Na₂H₁₆SO₁₂ in P-1, (001)-plane biaxial strain: +2.25%, cell clamped out of plane
functional: r2SCAN+rVV10
calculated energy gap: 5.62 eV

BiSbO₂Se in Cmmm, biaxially strained by -0.75% in the (001) plane
functional: HSE
calculated energy gap: 0.47 eV

In₈As₇Sb in P-4m2
functional: GGA-PBEsol
calculated energy gap: 0.00 eV

Ta3VC4 in Pm-3m, +0.8% uniaxial strain along [001]
functional: PBEsol+DMFT
calculated energy gap: 0.00 eV

Ga₂TeSe₄ in I4/m
functional: HSE
calculated energy gap: 2.29 eV

Hf₄Zr₂CoBi₂ in Amm2
functional: HISS
calculated energy gap: 0.00 eV

BaZn₂Si₂O₇ in Cmcm
functional: GLLB-SC
calculated energy gap: 6.37 eV

2H beta-gallium selenide, uniaxial [11-20] strain of +2%, laterally clamped
functional: SCAN0
calculated energy gap: 2.56 eV
observed: unstrained GaSe (P63/mmc): band gap 2.0 eV

HfTaV₂O₆ in R3, under 10 GPa pressure
functional: HSE
calculated energy gap: 0.00 eV

Mg₆Zn₃HgS₂Te₈ in Cm, biaxially strained by +2% in the (100) plane
functional: HSE
calculated energy gap: 1.75 eV

Ir₅Ga₃ in Cmmm
functional: GGA-PBEsol
calculated energy gap: 0.00 eV

RbLi2BrCl2 in Immm, +1.6% uniaxial strain along [010]
functional: GGA-PBEsol
calculated energy gap: 4.79 eV

LaY₂O₄ in Cmcm
functional: r²SCAN
calculated energy gap: 0.00 eV

TiZn₂Al₅ in C2/m, biaxially strained by -1% in the (010) plane
functional: HSEsol
calculated energy gap: 0.00 eV

Mo₂PtS₆ in C2/m, under 6 GPa pressure
functional: r2SCAN+D3(BJ)
calculated energy gap: 0.00 eV

Mg₂Sn₂Se₃Te in Amm2
functional: r2SCAN+rVV10
calculated energy gap: 0.00 eV